Simulation summary

DFT-HSE06 gives Ruddlesden-Popper Ti₂Ca₃O₇ (P = 20 GPa) a calculated direct band gap of 4.256 eV. As measured, Ti2Ca3O7 (Cmc21) at ambient pressure has a band gap of 3.94 eV (single crystal, 300 K, optical absorption).

HSE06+D3 gives AgCN in R3m (+0.5% biaxial strain in the (11-20) plane) a calculated direct band gap of 5.252 eV, a direction-averaged hole mass m_h (harmonic mean) of 1.540 m_0, a strain energy E_s of 0.487 meV per atom and a mean in-plane stress σ_∥ (positive = tensile) of 0.895 GPa.

MGGAC gives C14H6Br2O2 in P-1 (at 8 GPa) a calculated direct band gap of 1.185 eV.

GLLB-SC gives AgYSe₂ in C2/m, #12 a calculated direct band gap of 3.157 eV.